DFT results

In1 N1 O1 Zn1 (space group Pca2_1)
functional: r²SCAN
G: 47 GPa
modulus of elasticity: 127 GPa

Bi1 La3 O2 (space group C2/m)
functional: r²SCAN+rVV10
V/N: 28.6 A^3/atom

β-CdP2 (space group P43212)
functional: r²SCAN+rVV10
G: 29 GPa
modulus of elasticity: 77 GPa

O7 Pd2 Pr2 (space group Fd-3m)
functional: r²SCAN
V/N: 12.9 A^3/atom

B1 Mo1 W1 (space group Fmmm), (113) surface
functional: r²SCAN
surface energy: 3.20 J m-2

Ir1 P1 Se1 (space group P2_13), (201) surface
functional: r²SCAN
surface energy: 1.73 J m-2

double perovskite Ba2ScNbO6 (space group Fm-3m)
functional: HSE
computed band gap Eg: 4.24 eV

Au2 La3 Pd3 (space group P-62m)
functional: r²SCAN
magnetization M: 0.00 μ_B/atom

Au1 Sb5 Tb6 (space group C2/m)
functional: r²SCAN
remark: 4f moments left out
magnetization M: 0.00 μ_B/atom

orthorhombic SmVO3
functional: r²SCAN+U+rVV10
V/N: 11.5 A^3/atom
measured: SmVO3 (Pm-3m): volume = 11.77 Å³/atom (diffraction)

Li3VO4 (space group Pmn21)
functional: r²SCAN
V/N: 10.5 A^3/atom
measured: volume = 10.65 Å³/atom (diffraction)

Ba2 Bi1 Ga11 O20 (space group Cm)
functional: HSE
computed band gap Eg: 4.94 eV

Mg16TeS15 (space group I-43m), (110) surface
functional: r²SCAN
remark: perhaps lowered by a distortion
surface energy: 0.91 J m-2

Ti2CS MAX phase, (10-12) surface
functional: r²SCAN+rVV10
surface energy: 2.40 J m-2

KSbS2 (space group C2/c)
functional: HSE
computed min. direct gap: 2.33 eV
bandgap calculated with spin–orbit coupling (SOC): 2.23 eV
measured: band gap = 1.67 eV (polycrystal, 300 K, database entry flagged as not calculated)

Ti2PtN (space group Cmcm), (010) surface
functional: r²SCAN
surface energy: 1.81 J m-2

H1 Li2 O8 Ti4 (space group Pc)
functional: r²SCAN
remark: the magnetic order is undecided
maximum magnetic moment on an individual atom: 0.45 μB
magnetisation μ0M: 0.00 T
energy advantage of parallel spin alignment over the best alternative arrangement: -13.2 meV per magnetic atom

Ga1 Li2 Ni1 (space group F-43m)
functional: r²SCAN
compression modulus: 73 GPa

Lu2O2(O2) (space group C2/m), interstitial H
functional: the study of a defect (r²SCAN, against HSE06's band edges)
defect formation energy E_f (EF at midgap, most favorable chemical potentials): 1.32 eV

Ag3VO4 (space group C2/c)
functional: r²SCAN
G: 13 GPa
modulus of elasticity: 37 GPa

Dy1 Hf4 N6 (space group Cmcm)
functional: r²SCAN
V/N: 12.4 A^3/atom

Pt1 Zr2 (space group I4/mcm), (310) surface
functional: r²SCAN
surface energy: 1.91 J m-2

L12 MnPd3, (111) surface
functional: the study of a molecule's splitting in DFT (r²SCAN, on a path from the gas that only a learned potential relaxed)
remark: on (111)
dissociative adsorption barrier of gas-phase H2 (r2SCAN): 0 eV

barium superoxide (space group C2/c)
functional: r²SCAN
remark: with most of the surface rearranged
particle elongation (Gibbs–Wulff construction): 1.155
equilibrium crystal shape (ECS) flatness: 1.07
Wulff area fraction of the main facet family: 34 %
mean surface energy of the equilibrium morphology: 0.26 J m-2
ΔEf (5 nm particle): -1.176 eV atom⁻¹
sphericity of the equilibrium crystal shape: 0.93

Mg5 Sr1 (space group P6/mmm)
functional: r²SCAN
V/N: 27.7 A^3/atom

Nd1 Sb1 Zr1 (space group I4/mmm)
functional: r²SCAN
remark: 4f moments left out; the magnetic order is undecided
maximum magnetic moment on an individual atom: 0.22 μB
magnetisation μ0M: 0.06 T
abs(P(EF)): 23 %
energy advantage of parallel spin alignment over the best alternative arrangement: 0.0 meV per magnetic atom

Hf2AlC MAX phase (space group P63/mmc), (20-21) surface
functional: r²SCAN
surface energy: 2.09 J m-2

Ga1 Li1 S4 Zn2 (space group I-42m)
functional: G0W0 from r²SCAN
computed Eg^G₀W₀: 4.28 eV

La5Bi3 (space group P63/mcm)
functional: r²SCAN
V/N: 34.6 A^3/atom

Cs2 Ni1 Ta1 Te4 (space group C2/c)
functional: HSE
computed min. direct gap: 1.98 eV
bandgap calculated with spin–orbit coupling (SOC): 1.95 eV

TlSmS2 (space group R-3m)
functional: r²SCAN
energy separation to the next conduction band at the CBM: 0.16 eV
minimum splitting between the top two valence bands near the VBM: 0.99 eV
hole effective mass in the lightest direction: 0.22 m0
highest hole effective mass in any crystal direction: 0.57 m0
magnitude of the exchange splitting of the valence band edge: 0.00 eV
energy separation between the highest and second-highest valence bands at the VBM k-point: 1.08 eV

LiYW2O8 (space group P2/c)
functional: r²SCAN
formation energy per atom: -2.75 eV atom⁻¹